orthorhombic Na3B3O7H2 (Pnma) by r2SCAN meta-GGA (remark: without LO-TO splitting) -> highest Γ-point phonon frequency 3396 cm-1
CaAu2F12 (C2) by r2SCAN+rVV10 (remark: without LO-TO splitting) -> highest Γ-point phonon frequency 676 cm-1
tetragonal MgCa2F6 (P42/mnm) by r2SCAN meta-GGA (remark: without LO-TO splitting) -> highest Γ-point phonon frequency 520 cm-1
CdTi2C MAX phase by r2SCAN meta-GGA (remark: without LO-TO splitting) -> highest Γ-point phonon frequency 635 cm-1
cubic Ti3AlN4 (Pm-3m) by r2SCAN meta-GGA (remark: has imaginary modes; without LO-TO splitting) -> highest Γ-point phonon frequency 592 cm-1
orthorhombic BeHgSe2 (Pna21) by r2SCAN meta-GGA (remark: without LO-TO splitting) -> highest Γ-point phonon frequency 498 cm-1
monoclinic C12H2AgCl2N4 (P2/c) by r2SCAN+rVV10 (remark: without LO-TO splitting) -> highest Γ-point phonon frequency 3192 cm-1
tetragonal SrTe3O8 (P42/m) by r2SCAN meta-GGA (remark: without LO-TO splitting) -> highest Γ-point phonon frequency 726 cm-1
tetragonal Sr2IrO4 (distrontium iridium tetroxide) (I4/mmm) by r2SCAN meta-GGA (remark: has imaginary modes; without LO-TO splitting) -> highest Γ-point phonon frequency 682 cm-1; vs experimental value: Sr2IrO4 (layered perovskite (Ruddlesden-Popper n=1), I41/acd): highest zone-centre phonon 693 cm⁻¹ (single crystal, 50 K, Raman scattering)
triclinic C10H14CdN4O4 (P-1) by r2SCAN+rVV10 (remark: without LO-TO splitting) -> highest Γ-point phonon frequency 3269 cm-1
monoclinic Ca2ZnB2O6 (C2/m) by r2SCAN meta-GGA (remark: without LO-TO splitting) -> highest Γ-point phonon frequency 1305 cm-1
tetragonal BaHI (barium hydride iodide) (P4/nmm) by r2SCAN+rVV10 (remark: without LO-TO splitting) -> highest Γ-point phonon frequency 823 cm-1
triclinic V2LuO6 (P-1) by r2SCAN+U (remark: without LO-TO splitting) -> highest Γ-point phonon frequency 880 cm-1
CsReO4 (Pnma) by r2SCAN meta-GGA (remark: without LO-TO splitting) -> highest Γ-point phonon frequency 1001 cm-1
orthorhombic Ni2Se2BrCl (Pmm2) by r2SCAN+rVV10 (remark: has imaginary modes; without LO-TO splitting) -> highest Γ-point phonon frequency 326 cm-1
monoclinic Na2Er2O7B2 (P21/c) by r2SCAN meta-GGA (remark: without LO-TO splitting) -> highest Γ-point phonon frequency 1411 cm-1
orthorhombic WTaCsO6 (Imma) by r2SCAN meta-GGA (remark: has imaginary modes; without LO-TO splitting) -> highest Γ-point phonon frequency 957 cm-1
monoclinic NiLaTeO6 (C2) by r2SCAN+U (remark: without LO-TO splitting) -> highest Γ-point phonon frequency 722 cm-1
Cu2V2O7 (P-1) by r2SCAN meta-GGA (remark: without LO-TO splitting) -> highest Γ-point phonon frequency 954 cm-1
monoclinic CrMnBa2O6 (C2/m) by r2SCAN+U (remark: without LO-TO splitting) -> highest Γ-point phonon frequency 677 cm-1
rhombohedral RuZnMg2O6 (R3) by r2SCAN meta-GGA (remark: without LO-TO splitting) -> highest Γ-point phonon frequency 707 cm-1
monoclinic P2Te3O11 (P21/c) by r2SCAN meta-GGA (remark: without LO-TO splitting) -> highest Γ-point phonon frequency 1167 cm-1
SrLaFeO4 (I4mm) by r2SCAN+U (remark: without LO-TO splitting) -> highest Γ-point phonon frequency 627 cm-1
Na3MoO3F3 (R3) by r2SCAN meta-GGA (remark: without LO-TO splitting) -> highest Γ-point phonon frequency 919 cm-1
monoclinic CrP4 (chromium tetraphosphide) (C2/c) by r2SCAN meta-GGA (remark: without LO-TO splitting) -> highest Γ-point phonon frequency 518 cm-1
monoclinic Ba2PO4I (P21/c) by r2SCAN meta-GGA (remark: without LO-TO splitting) -> highest Γ-point phonon frequency 1096 cm-1
triclinic IrLaO5 (P-1) by r2SCAN meta-GGA (remark: has imaginary modes; without LO-TO splitting) -> highest Γ-point phonon frequency 820 cm-1
cubic Rh2Zr4N (Fd-3m) by r2SCAN meta-GGA (remark: has imaginary modes; without LO-TO splitting) -> highest Γ-point phonon frequency 478 cm-1
BaRh2Ge2 (I4/mmm) by r2SCAN meta-GGA (remark: without LO-TO splitting) -> highest Γ-point phonon frequency 263 cm-1
orthorhombic perovskite neodymium cobaltite by r2SCAN+U (remark: without LO-TO splitting) -> highest Γ-point phonon frequency 705 cm-1
rhombohedral TiCr2ZnO6 (R3) by r2SCAN+U (remark: without LO-TO splitting) -> highest Γ-point phonon frequency 685 cm-1
monoclinic ZrCeF7 (P21) by r2SCAN+U (remark: without LO-TO splitting) -> highest Γ-point phonon frequency 622 cm-1